First-principles data

MACE-MPA-0 (machine-learned potential) predicts that triclinic Zn₂Si₂P₂SbAs (P1, #1) has a bulk elastic modulus of 73 GPa.

TM predicts that Ti4CuGa (I422) (remark: doubtful: it includes the strain energy of another functional's geometry) has a formation energy from the elements of -0.2 eV atom⁻¹.

r2SCAN-L gives rhombohedral Al₂Fe₅ (R3̄m, #166) a net magnetic moment μ of 1.5 μB/atom.

r2SCAN gives cubic AuBa₂Sb (Fm3̄m, #225) a formation energy from the elements of -1.1 eV atom⁻¹.

PBEsol predicts that Ti5Si (R32) has a lowest zone-center optical phonon frequency (negative if imaginary) of 143.3 cm^-1.

r2SCAN+D4+SOC gives φ-In₂Ag an atomic volume of 22 A^3/atom. Experimentally, In2Ag (I4/mcm) has a volume of 22.17 Å³/atom (diffraction).

HSE06 gives hexagonal Be (P6₃/mmc, #194) a DOS near EF (about ±0.4 eV) of 0.051 states/eV per atom.

rMS-RPBEl predicts that monoclinic NbZrTa₄C₂N₄ (Cm, #8) (remark: doubtful: it includes the strain energy of another functional's geometry) has a formation energy from the elements of -0.8 eV atom⁻¹.

r2SCAN gives rhombohedral GdNaSe₂ (R3̄m, #166) (-1.6% biaxial strain parallel to (0001)) an atomic volume of 26 A^3/atom.

PBEsol gives rhombohedral GaP₃ (R3̄m, #166) a formation energy from the elements of -0.1 eV atom⁻¹.

MACE-MPA-0 (machine-learned potential) gives rhombohedral HgSrC₂O₆ (R3̄, #148) a formation energy from the elements of -1.8 eV atom⁻¹.

PBEsol gives orthorhombic MgSr₂Sb₂ (Cmc2₁, #36) a bulk elastic modulus of 33 GPa.